15R-zinc monosulfide by SevenNet-l3i5 (machine-learned potential) => formation energy -0.82 eV/atom; vs measured: ZnS (zinc blende, F-43m): formation enthalpy = -203 kJ/mol (298 K)
WS (space group P-6m2) by MACE-MPA-0 (machine-learned potential) (remark: doubtful: it relaxed to a cell whose proportions differ from the given one's by over 8%) => formation energy -0.10 eV/atom
Li6O2ClI (space group P4/mmm) by MACE-MPA-0 (machine-learned potential) => formation energy -1.72 eV/atom
orthorhombic MnFe3 (space group #65) by PBE (remark: doubtful: it includes the strain energy of another functional's geometry) => formation energy 0.08 eV/atom
Mg2Sb3AsO12 (space group Cmm2) by r²SCAN => formation energy -1.87 eV/atom
GeCO4 (space group C2) by PBE => formation energy -1.31 eV/atom
monoclinic ordered In0.8Al0.2As0.4Sb0.6 (space group #8) by PBE+D3(BJ) => formation energy -0.12 eV/atom
monoclinic TaRuO4 (space group #14) by LDA (remark: doubtful: it includes the strain energy of another functional's geometry) => formation energy -2.39 eV/atom
monoclinic ordered Sn0.25Ge0.75Se0.5Te0.5 (space group #12) by PBE => formation energy -0.19 eV/atom
orthorhombic ordered CsSnCl2.5Br0.5 (space group #65) by LDA (remark: doubtful: it includes the strain energy of another functional's geometry) => formation energy -1.72 eV/atom
InGa (space group Pm-3m) by RPBE => formation energy 0.04 eV/atom
hexagonal NbCrN2 (space group #187) by MS2 => formation energy -0.72 eV/atom
tetragonal Fe3Cu3Sb2 (space group #115) by r²SCAN => formation energy 0.20 eV/atom
cubic silicon(IV) sulfide (SiS2) (space group #205) by PET-OMAD-S (machine-learned potential) (remark: doubtful: it includes the strain energy of another functional's geometry) => formation energy -0.29 eV/atom; vs measured: SiS2 (Ibam): formation enthalpy = -250 kJ/mol (298 K, thermochemical tables)
hexagonal molybdenum mononitride (MoN) (space group #194) by PBE+D2 (remark: doubtful: it includes the strain energy of another functional's geometry) => formation energy -0.53 eV/atom; vs measured: MoN (phase not stated): formation enthalpy = -70 kJ/mol
rhombohedral ordered In0.75Ga0.25P (space group #160) by r²SCAN => formation energy -0.38 eV/atom
cubic lutetium monosulfide (LuS) (space group #216) by PBE+D3(BJ) => formation energy -1.58 eV/atom; vs measured: LuS (Fm-3m): formation enthalpy = -416.6 kJ/mol (powder, 298 K, Knudsen effusion mass spectrometry with Gibbs-Duhem integration)
MoGe (space group P213) by PET-OMat-S (machine-learned potential) => formation energy -0.12 eV/atom
tetragonal La2FeAlO6 (space group #123) by LDA (remark: doubtful: it includes the strain energy of another functional's geometry) => formation energy -3.25 eV/atom
tetragonal ordered SnZr0.5Ti0.5O3 (space group #99) by r²SCAN => formation energy -2.56 eV/atom
hexagonal ordered MnSe0.5Te0.5 (space group #187) by BLYP (remark: doubtful: it includes the strain energy of another functional's geometry) => formation energy -0.28 eV/atom
monoclinic CoNi (space group #10) by PBEsol => formation energy 0.00 eV/atom
Li2EuSi6O14 (space group C2) by PBE+U => formation energy -3.12 eV/atom
monoclinic ordered AlAs0.5Sb0.5 (space group #8), Cm order with 44% unlike pairs by PBE => formation energy -0.30 eV/atom
InSc2N3 (space group Immm) by PBEsol (remark: doubtful: it includes the strain energy of another functional's geometry) => formation energy -1.31 eV/atom
NiTaN2 (space group P-6m2) by PET-OMat-S (machine-learned potential) => formation energy -0.26 eV/atom
orthorhombic InAlO3 (space group #74) by AM05 (remark: doubtful: it includes the strain energy of another functional's geometry) => formation energy -2.24 eV/atom
SnSb (space group P-6m2) by rSCAN => formation energy 0.29 eV/atom
orthorhombic AlPb2NbO6 (space group #25) by PBE => formation energy -2.08 eV/atom
Fe2B (space group I4/mcm), spins ferromagnetic by LDA => formation energy -0.43 eV/atom; vs measured: Fe2B (I4/mcm): formation enthalpy = -66.9 kJ/mol, or -0.231 eV per atom (at 298 K)
cubic vanadium monoboride (VB) (space group #225) by PBE => formation energy -0.43 eV/atom; vs measured: VB (Cmcm): formation enthalpy = -138.49 kJ/mol (298 K)
orthorhombic ordered ZrGe0.5Si0.5O4 (space group #44) by revTPSS => formation energy -2.67 eV/atom